Computed values

Task: estimate the PBEsol with the coupling to phonons result for Y3CO (Fddd).
Answer: Sommerfeld coefficient 7.74 mJ/(mol K²)

Q: What does r2SCAN+U give for cupric sulfate (Pnma)?
A: The bulk modulus B is 74 GPa.

Task: estimate the r2SCAN+U result for chromium(III) vanadate (Pnc2).
Answer: bulk modulus B 195 GPa
In the lab, CrVO4 (orthorhombic CrVO4-type (phase III), Cmcm) shows a bulk modulus of 63 GPa (300 K, high-pressure powder XRD).

Task: estimate the r2SCAN+rVV10 result for ScSe2 (C2/m).
Answer: V/N 24.0 Å3/atom

Q: What does r2SCAN meta-GGA give for Ti3NbC4 (I4/mmm)?
A: The shear modulus G is 208 GPa and the elastic modulus is 499 GPa.
Experiment gives Ti0.75Nb0.25C (alloy, Fm-3m) a Young's modulus of 497 GPa (nanoindentation).

Task: estimate the r2SCAN meta-GGA result for GaO (Amm2).
Answer: formation energy from the elements -1.68 eV/atom

Task: estimate the GGA-PBEsol result for ScC (P-6m2).
Answer: net magnetic moment μ 0.00 Bohr magnetons per atom

Q: What does r2SCAN+rVV10 give for HgCd2SeS2 (Imm2)?
A: The density ρ is 5.99 g/cc, the E_hull (compound itself excluded from the hull) is 31 meV/atom and the cohesion energy is 2.62 eV/atom.